CaCu5-type YCu5 by GGA-PBEsol → density 7.862 g/cm³, mean distance to the nearest neighbour 2.537 Å, lattice constant a 4.963 Å, lattice constant c 4.026 Å, mean distance from the Y site to its 18 nearest neighbours 3.085 Å; vs expt.: a = 4.984, c = 4.117 Å (diffraction)
ZrMoSi2 (R-3m, no. 166) by r²SCAN → volume 17.4 Å³ per atom
CaF2 (calcium difluoride) (Fm-3m, no. 225), under biaxial strain of +4.5% in the (001) plane by DFT-LDA → volume 13.7 Å³ per atom; vs expt.: unstrained CaF2 (Fm-3m): volume 13.50 Å³/atom (100 K, diffraction)
ordered Si0.5Ge0.25Sn0.25 (Pmm2, no. 25), under biaxial strain of +2.25% in the (001) plane by GGA-PBEsol → bulk modulus 62 GPa
GaInP2 (P-4m2) by MS2 → hole mass (harmonic mean over directions) 0.208 m_e
TiSiC2 (P3m1) by GGA-PBEsol (remark: doubtful) → static dielectric constant 23.2
ordered K1.75Li0.25S (P-43m, no. 215) by vdW-DF2 (remark: doubtful: the cell and its end members may not have kept one structure) → energy of mixing from Li2S and K2S in the Fm-3m structure 67.32 meV/atom
CdPb2S2Se (I4/mmm, no. 139) by r²SCAN+rVV10 (remark: doubtful: it includes the strain energy of another functional's geometry) → formation energy -0.69 eV per atom
AlB2N3 (I-4m2, no. 119), under biaxial strain of +0.5% in the (100) plane by GGA-PBEsol (remark: without LO-TO splitting) → highest zone-center phonon 1097 cm⁻¹
HgTe (mercuric telluride) (F-43m, no. 216) by GGA-PBEsol (remark: doubtful) → mean linear thermal expansion coefficient at 300 K 5.639 10⁻⁶/K; vs expt.: linear thermal expansion coefficient 4 10⁻⁶/K (zincblende, 300 K)
NiPtCu2 (I4/mmm, no. 139) by PW91 (remark: doubtful) → density of states within about 0.2 eV of the Fermi level 1.017 states/eV per atom
cubic trilithium antimonide, +1.6% [110] uniaxial strain, lateral dimensions fixed by GGA-PBE → hole mass (harmonic mean over directions) 0.274 m_e
zinc-blende aluminium antimonide by SCAN → volume 29.4 Å³ per atom; vs expt.: volume 28.86 Å³/atom (diffraction)
rock-salt magnesia, pressure: 6 GPa by PW91 → theoretical band gap 4.66 eV; vs expt.: MgO (rock-salt, Fm-3m) at ambient pressure: band gap 7.8 eV (approximate)
rhombohedral elemental antimony (R-3m, no. 166), pressure: 1.5 GPa by r²SCAN (remark: doubtful) → density of states within about 0.2 eV of the Fermi level 0.106 states/eV per atom
ordered Hf0.75Ti0.25B2 (P6/mmm, no. 191) by DFT-LDA → elastic constant C33 489.2 GPa, elastic constant C44 282.6 GPa, highest zone-centre vibration of the computed cell 881.6 cm⁻¹, energy of mixing from TiB2 and HfB2 in the P6/mmm structure 19.09 meV/atom, Poisson's ratio (Hill average) 0.136, longitudinal speed of sound in a polycrystal 7.923 km/s
marcasite-type RuSb2 (Pnnm) by GGA-PBEsol → lowest optical phonon at the zone centre (negative if imaginary) 88.60 cm⁻¹
Au2S (aurous sulfide) (Pn-3m, no. 224), pressure: 4 GPa by GGA-PBEsol → volume 22.9 Å³ per atom; vs expt.: Au2S (Pn-3m) at ambient pressure: volume 21.09 Å³/atom (diffraction)
L12 hafnium trialuminide (Pm-3m, no. 221) by DFT-LDA → longitudinal speed of sound in a polycrystal 5.671 km/s, transverse speed of sound in a polycrystal 3.309 km/s, elastic Debye temperature 431.0 K
calcite CaCO3 (R-3c), +3% uniaxial strain along [0001] by DFT-LDA (remark: doubtful) → electron effective mass 1.82 electron masses
CrB-type nickel monoboride, under biaxial strain of -3.6% in the (100) plane by revPBE → density of states within about 0.2 eV of the Fermi level 0.308 states/eV per atom, mean Fermi velocity 4.217 10⁵ m/s
L12 PdCu3 (Pm-3m) by GGA-PBEsol → density of states within about 0.4 eV of the Fermi level 0.357 states/eV per atom, shear modulus (Hill average) 58.79 GPa, Young's modulus (Hill average) 158.8 GPa, elastic constant C11 220.9 GPa, elastic constant C12 154.5 GPa, elastic constant C44 86.12 GPa
TaN (tantalum mononitride) (P63/mmc, no. 194) by GGA-PBEsol → density of states within about 0.2 eV of the Fermi level 0.168 states/eV per atom, mean Fermi velocity 4.359 10⁵ m/s, shear modulus (Hill average) 228.0 GPa, Young's modulus (Hill average) 566.1 GPa, elastic constant C11 676.5 GPa, elastic constant C12 243.3 GPa; vs expt.: TaN (ε, P-62m): Young's modulus 575.65 GPa (293 K)
Y2LuB6 (R-3m) by PET-OMAD-S (machine-learned potential) → volume 11.5 Å³ per atom
Nb4Al2CN (P-3m1, no. 164) by GGA-PBEsol (remark: without LO-TO splitting) → highest zone-center phonon 660 cm⁻¹
GaAl3Sb2As2 (P-4m2) by GGA-PBEsol → lowest optical phonon at the zone centre (negative if imaginary) 48.80 cm⁻¹
KN3 (R-3m) by GGA-PBEsol → static dielectric constant 4.5; vs expt.: KN3 (I4/mcm): static permittivity 6.9
MgHg2Te3 (I-4m2, no. 119) by PET-OMAD-S (machine-learned potential) → shear modulus (Hill average) 8.14 GPa, Young's modulus (Hill average) 22.73 GPa, elastic constant C11 53.07 GPa, elastic constant C12 23.41 GPa, elastic constant C13 33.40 GPa, elastic constant C33 41.54 GPa
cubic rhenium(VI) oxide, uniaxial [110] strain of -1.5% by GGA-PBEsol → density 7.426 g/cm³, mean distance to the nearest neighbour 1.870 Å, shortest distance from O to its first shell of neighbours 1.869 Å, longest distance from O to its first shell of neighbours 1.874 Å, mean transverse strain 0.528 %; vs expt.: unstrained ReO3 (D0_9, Pm-3m): density 7.38 g/cm³
Hg2ZnTe3 (P3m1, no. 156) by SevenNet-0 (machine-learned potential) → formation energy -0.28 eV per atom
GaBAsSb (R3m, no. 160), under biaxial strain of +0.8% in the (0001) plane by GGA-PBEsol (remark: without LO-TO splitting) → highest zone-center phonon 606 cm⁻¹
KNa2Sb (Fm-3m, no. 225) by rSCAN → theoretical band gap 1.34 eV; vs expt.: band gap 1.0 eV (cubic, p-type photocathode)